DFT results

At the DFT (r2SCAN) level, P at the S position in a sheet of S₂Ta (substituted fraction x = 1/24) (remark: doubtful) shows a density of states within about 0.4 eV of the Fermi energy of 0.580 states/eV per atom. At the DFT (PBEsol) level, NaNbSe₂ (P6₃/mmc, #194) shows a unit cell dimension a of 3.517 angstrom, a unit-cell parameter c of 14.88 angstrom, a theoretical density of 5.705 g/cc, a mean distance to the closest neighbouring atom of 2.683 angstrom and a shortest nearest-neighbor distance of 2.606 angstrom. In the lab, it shows a = 3.476, c = 15.366 Å (diffraction). According to DFT (r2SCAN), the tetragonal FeZr₂ (101) surface (slab thickness = 10.4 Å) has a mean distance to the closest neighbouring atom of 2.553 angstrom, an extent of the slab's atomic coordinates along the surface normal of 8.922 angstrom and a shortest nearest-neighbor distance of 2.488 angstrom. According to DFT (LDA), the Cl₆Tl₂W (111) surface (Fm-3m, #225) (slab thickness = 11.6 Å) (remark: doubtful: it includes the strain energy of another functional's geometry) has a surface energy of 0.14 J/m^2. At the PET-OMat-S (machine-learned potential) level, MnNNb (I4₁md, #109) (remark: doubtful: it relaxed to a cell whose proportions differ from the given one's by over 8%) shows a c44 of 54.37 GPa. At the WC level, a sheet of MoSeS (remark: doubtful) shows an EA of 4.00 eV. At the DFT (PBEsol) level, a film with its surfaces parallel to the (110) planes of Ac (about 10 Å thick, with yttrium in place of the outermost actinium) shows a work function Φ of 3.14 eV. According to DFT (PBE), a neutral vacancy on the Al sublattice (site 4 of 4) in ordered In₀.₂Al₀.₈Sb (Cm, #8) (30-site supercell) (remark: doubtful) has a net magnetic moment of the simulation cell (spin only) of 0.248 Bohr magnetons and a highest spin moment of any atom of 0.040 Bohr magnetons. At the HSE06@PBE level, the Se₂Sn (001) surface (Fd-3m, #227) (slab thickness = 8.3 Å) shows an ionization potential (IP) of 6.18 eV. According to PBE+D3(BJ), a neutral vacancy on the S sublattice in HfSSe (P3m1, #156) (pure-element reservoirs, 27-atom supercell) has an energy of formation of 4.14 eV. According to PBE+D3(BJ), an ultrathin sheet of Bi₃SbSe₃Te₃ (Pm, #6) (2 ML) has a cleaving energy of 0.41 J/m^2. According to MACE-MPA-0 (machine-learned potential), B₂NbTi (Amm2, #38) has an E_f of -0.85 eV/atom. At the PBE+D3(BJ) level, the (11-20) surface of CdZnSSe (R3m) (6.1 Å film) shows a surface energy of 0.57 J/m^2. At the DFT (PBE) level, ordered CdTe₀.₇₅S₀.₂₅ (P-43m, #215) shows a maximum zone-centre phonon frequency ω_max of the modelled cell of 226.7 1/cm. According to r2SCAN+D3(BJ), a neutral vacancy on the W sublattice (next to 3 S and 3 Se) in ordered WS₁.₅Se₀.₅ (R3m, #160) (24-site supercell) has an avg. 1NN radial relaxation around the defect (+ outward, − inward) of -0.020 angstrom and a largest atomic shift in the host crystal of 0.136 angstrom. At the MACE-MPA-0+D3(BJ) (machine-learned potential) level, SnGe2N4 (P21/m) shows a compression modulus of 170 GPa. At the revPBE level, F₃H₆La₂Y (R-3m, #166) (remark: doubtful: it includes the strain energy of another functional's geometry) shows an E_f of -1.68 eV/atom. At the HSE03 level, the Na₂O₄S-V (010) surface (slab thickness = 7.3 Å) shows an ionization potential (IP) of 7.46 eV. According to DFT (PBEsol), the ordered Si₀.₅Ge₀.₅O₂ (010) surface (Cmmm, #65) (slab thickness = 9.3 Å) has a calculated minimum vertical band gap of 1.825 eV. According to DFT (r2SCAN), Sn at the Ga position in Al₃Ga₂InP₆ (Cm, #8) (substituted fraction x = 1/6) (remark: doubtful) has a ΔE_sub of 1.99 eV. According to PET-OMat-S (machine-learned potential), the (100) surface of LaNi2Ge2 (I4/mmm) (6.2 Å film) has a surface energy of 1.18 J/m^2. According to hybrid DFT (HSE06), Pd at the Ni position in As₂K₂Ni (C2/c, #15) (substituted fraction x = 1/6) has a calculated widest band gap in the vicinity of the Fermi level of 1.435 eV and a calculated HOMO-LUMO gap of 1.435 eV. At the DFT (r2SCAN) level, ordered Cd₀.₅Mg₀.₂₅Hg₀.₂₅S₀.₅Te₀.₅ (Cm, #8) shows a hole effective mass mh* harmonically averaged over directions of 0.274 m0 and a formation energy referenced to the P3m1 phases of CdHgSTe and CdMgSTe of -11.92 meV/atom. According to PET-OMat-S (machine-learned potential), Cd at the Zn position in C15 Zn₂Zr (substituted fraction x = 1/16) has a ΔE_sub of 0.60 eV.